(11-20)-oriented ordered In0.5Al0.5As surface [P3m1, no. 156], thickness t = 6.2 Å / MS2 / valence band maximum below the vacuum level: 5.5 eV
lanthanum scandium aluminum nitride LaSc4AlN6 [C2/m, no. 12] / r²SCAN / atomic volume: 12 Å³/atom
orthorhombic dicobalt phosphide / PET-OMat-S (machine-learned potential) / atomic volume: 11 Å³/atom; vs experiment: volume = 10.92 Å³/atom (diffraction)
SrCaTiSnO6 [I-4] / rigid-ion Morse (force field) / maximum zone-centre vibrational frequency of the computational cell: 870.5 1/cm
Cd5ZnS3Se3 [P3m1], Cl substituting for S (next to 4 Cd), 1 in 9 / r²SCAN / lattice parameter a: 4.207 Å / lattice parameter c: 20.83 Å / average of the 4 shortest interatomic distances from the doping site: 2.781 Å / relative change in volume per atom: 1.739 %
vanadium rhenium silicide VReSi4 [C2/m, no. 12] / PBEsol (remark: doubtful: it includes the strain energy of another functional's geometry) / formation enthalpy: -0.5 eV per atom
HfTiSiGeTe8, sheet / PBEsol0 (remark: doubtful) / electron affinity χ: 3.7 eV
Ni2CuSn [Cmcm], (001) surface, 6.5 Å film / PBE / surface energy σ: 1.2 J m⁻²
(11-20)-oriented ordered In0.6Ga0.4P0.6As0.4 surface [R3m, no. 160], thickness t = 8.2 Å / LDA / valence band maximum below the vacuum level: 5.2 eV
scandium indium aluminum oxide ScInAl2O6 [R3, no. 146], point defect In_Sc^×, pure-element reservoirs, 40-atom supercell / MACE-MPA-0 (machine-learned potential) / formation energy: 4.9 eV
scandium indium nitride Sc2InN3 [P-3m1, no. 164], (10-10) surface, thickness t = 11.2 Å / PBEsol / electron affinity χ: 3.4 eV
lithium zirconium antimonide LiZr2Sb3 [P-4m2, no. 115] / PBEsol / DOS within ~0.4 eV of EF: 0.541 states/eV per atom
Se7S [I4/mmm, no. 139] / PET-OMat-S (machine-learned potential) / atomic volume: 22 Å³/atom
Sn [Fm-3m], neutral H interstitial, 27-atom cell / PBE / DOS within ~0.4 eV of EF: 0.548 states/eV per atom
ordered H2Mg0.5Cd0.5O2 [C2/m, no. 12] / PBE+D3(BJ) / GH: 31.99 GPa / polycrystalline Young's modulus (Hill): 80.00 GPa / maximum zone-centre vibrational frequency of the computational cell: 3727 1/cm / alloy formation enthalpy from the P-3m1 parent compounds H2CdO2 and H2MgO2: 13.39 meV per atom / isotropic Poisson ratio (VRH): 0.251
magnesium cadmium zinc oxide MgCdZnO3 [P3m1, no. 156], point defect Vac_Cd^×, pure-element reservoirs, 24-atom supercell / RPBE (remark: doubtful: it includes the strain energy of another functional's geometry) / formation energy: 2.8 eV
CdPbSeTe [R3m, no. 160] / HSE06 / calculated lowest direct bandgap: 1.304 eV
rock-salt tin(II) selenide / HSE06 (remark: doubtful: the gap is so narrow that the bands may be crossed or inverted) / calculated lowest direct bandgap: 0.089 eV; vs experiment: SnSe (orthorhombic layered Pmcn, Pnma): smallest direct gap = 1.05 eV (300 K, polarised white-light reflection/transmission)
K2PtCl4 [P4/mmm] / PBE / lattice parameter a: 7.090 Å / lattice parameter c: 4.232 Å; vs experiment: a = 7.004 Å (tetragonal)
Sr2HfSnO6 [I4/m], (100) surface, 5.7 Å film / revPBE / calculated lowest direct bandgap: 3.276 eV
lithium metatantalate [Cmcm, no. 63] / PW91 / calculated lowest direct bandgap: 3.797 eV; vs experiment: LiTaO3 (R3c): smallest direct gap = 4.9 eV (298 K)
(010)-oriented ordered Cd0.75Zn0.25S0.5Se0.5 surface [Cm, no. 8], thickness t = 10.3 Å / PBEsol / valence band maximum below the vacuum level: 5.9 eV
indium gallium telluride InGa5Te6 [Cm, no. 8] / LDA / atomic volume: 30 Å³/atom
alpha-SnO [P4/nmm], sheet, 3 layers / PBE+D3(BJ) / mean nearest-neighbor separation: 2.243 Å / separation of the outermost nuclei along the surface normal: 11.93 Å / mean interlayer distance: 4.793 Å